First-principles data

## ScGaN2 (space group R-3m)
LDA (VWN) results
calculated minimum vertical band gap: 2.785 eV

## Li2O4RhSc (space group P-3m1), using the Li2RhAlO4 cell parameters
WC results
calculated minimum vertical band gap: 1.298 eV

## CaO6PbSn2 (space group P4/mmm)
HSE06@PBE results
calculated minimum vertical band gap: 4.401 eV

## ordered Zn0.5Hg0.5S (space group P-4m2), [100] axis strained uniaxially by +1.5%
DFT-HSE06 results
calculated minimum vertical band gap: 1.618 eV

## AlAs3Ga2 (space group P-4m2)
r2SCAN0 results
calculated minimum vertical band gap: 2.599 eV

## KGaF4 (space group I4/mcm)
PBEsol+D3(BJ) results
calculated minimum vertical band gap: 4.654 eV

## SnPbZrTiO6 (space group Imm2), -1.2% biaxial strain in the (001) plane
DFT-PBEsol results
calculated minimum vertical band gap: 2.266 eV

## F4HgRb2 (space group I4/mmm), using the Cs2HgF4 cell parameters
PBE0@PBE results
calculated minimum vertical band gap: 6.017 eV

## O5Ta2 (space group Pmmn)
PBE0@PBE results
calculated minimum vertical band gap: 5.204 eV
experiment: O5Ta2 (Amm2): band gap = 4.0 eV (powder, diffuse reflectance)

## Sr2HgH6 (space group I4/mmm), on the lattice of Ba2HgH6
DFT-HSE06 results
calculated minimum vertical band gap: 2.168 eV

## Rb2S3 (space group Cmc21), (100) plane strained biaxially by +0.5%
DFT (LDA) results
calculated minimum vertical band gap: 1.229 eV

## LiBiO3 (space group R-3)
HSE06@PBE results
calculated minimum vertical band gap: 2.595 eV
experiment: LiBiO3 (Pccn): optical gap = 1.63 eV (diffuse reflectance)

## ordered PbZr0.5Hf0.5O3 (space group R3m)
HSE06@PBE results
calculated minimum vertical band gap: 4.515 eV

## cubic O3SrTi
PW91 results
calculated minimum vertical band gap: 2.206 eV
experiment: smallest direct gap = 3.85 eV (spectroscopic ellipsometry at room temperature)

## SrO (space group P4/nmm)
r2SCAN+rVV10 results
calculated minimum vertical band gap: 4.207 eV
experiment: SrO (Fm-3m): smallest direct gap = 5.79 eV (at X, at an unstated temperature, by optical measurements, on a single crystal)

## HfS8Sn3 (space group R-3m), [1-100] axis strained uniaxially by -1.5%
HSE06@PBE results
calculated minimum vertical band gap: 1.523 eV

## ordered GaP0.4As0.6 (space group I-4m2), [100] axis strained uniaxially by +0.5%
vdW-DF-C09 results
calculated minimum vertical band gap: 0.576 eV
experiment: unstrained GaP0.4As0.6 (alloy, F-43m): band gap = 1.91 eV (300 K)

## SnSi2O6 (space group C2), +1% uniaxial strain along [001]
HSE06@PBE results
calculated minimum vertical band gap: 5.415 eV

## Al2LaO6Y (space group R32)
DFT-PBEsol results
calculated minimum vertical band gap: 4.610 eV

## KLaS4Si (space group P21/m)
TPSS results
calculated minimum vertical band gap: 2.874 eV

## MgHg4Te5 (space group I-4m2), +2.25% shear strain between [110] and [001]
DFT-PBE results
remark: doubtful: the gap is so narrow that the bands may be crossed or inverted
calculated minimum vertical band gap: 0.032 eV

## ordered Ge0.25Si0.75 (space group R3m), P = 1 GPa
B3PW91 results
calculated minimum vertical band gap: 2.294 eV

## N4Si2Zr (space group I-42d)
r2SCAN0 results
calculated minimum vertical band gap: 5.469 eV

## ordered Cd0.75Zn0.25S0.75Se0.25 (space group P3m1)
WC results
calculated minimum vertical band gap: 0.914 eV

## S3Se3Sn2Ti (space group P3m1)
PBE0 results
calculated minimum vertical band gap: 1.781 eV

## ordered Si0.5Ge0.5 (space group P3m1)
vdW-DF-cx results
calculated minimum vertical band gap: 0.657 eV

## K2WO4 (space group C2/m), +0.8% biaxial strain in the (001) plane
PBE0@PBE results
calculated minimum vertical band gap: 7.159 eV

## ordered Ba0.5Sr0.5HfO3 (space group P4/mmm), +1% [001] uniaxial strain, lateral dimensions fixed
DFT-r2SCAN results
calculated minimum vertical band gap: 4.490 eV

## K4O6SbV (space group P3)
DFT (LDA) results
calculated minimum vertical band gap: 1.716 eV

## B3N2P (space group Imm2), [100] axis strained uniaxially by +0.8%
DFT-PBE results
calculated minimum vertical band gap: 0.877 eV

## ordered In0.5Ga0.5S0.5Se0.5 (space group P-6m2)
DFT (LDA) results
calculated minimum vertical band gap: 0.600 eV

## FePS3 (space group C2/m), +1.2% biaxial strain in the (001) plane
DFT-HSE06 results
remark: not the ground state
calculated minimum vertical band gap: 2.713 eV
highest spin moment of any atom: 3.525 μB
experiment: unstrained FePS3 (monoclinic layered, C2/m): ordered moment = 4.52 μB (single crystal, for Fe, 2 K, single-crystal neutron diffraction)